First-principles data

r2SCAN+rVV10 run on Ru2Ir3Pt2B5 in P3m1, trigonal finished: calculated band gap = 0.00 eV
HSE06 run on Te4O9 in R-3, rhombohedral finished: calculated band gap = 3.61 eV
r²SCAN run on Ta31CuC32 in Pm-3m, no spin finished: calculated band gap = 0.00 eV
r2SCAN+U run on Ni2Fe3RhO8 in C2/m finished: calculated band gap = 1.52 eV
rev-vdW-DF2 run on YAsS3 in Cmc2_1, orthorhombic finished: calculated band gap = 1.11 eV
r2SCAN+U run on WSi2O6 in C2/c, monoclinic finished: calculated band gap = 1.89 eV
HSE06 run on Zn(NH2)F in P2_12_12_1, orthorhombic finished: calculated band gap = 5.45 eV
r2SCANh run on CuScS2 in P3m1, trigonal finished: calculated band gap = 1.77 eV; vs measured: band gap = 2.05 eV (powder, diffuse reflection spectroscopy)